Within PBE, a sheet of MnFeBr4 (on the lattice of MnFeCl4) is found to have a vacuum work function of 5.12 eV.
Within LDA (VWN), hexagonal molybdenum phosphide (MoP) (P-6m2, #187) is found to have an average DOS within approximately ±0.2 eV of the Fermi level of 0.385 states/eV per atom and an average Fermi velocity of 6.291 10⁵ m/s.
Within SevenNet-l3i5 (machine-learned potential), orthorhombic ZrGeO4 (Cmmm, #65) is found to have an atomic volume of 11.5 Å³/atom. Measurements on ZrGeO4 (I41/a) find a volume of 10.41 Å³/atom (diffraction).
tetragonal ScBN2 (P4/mmm, #123) was studied in PET-OMAD-S (machine-learned potential), where its atomic volume equals 9.1 Å³/atom.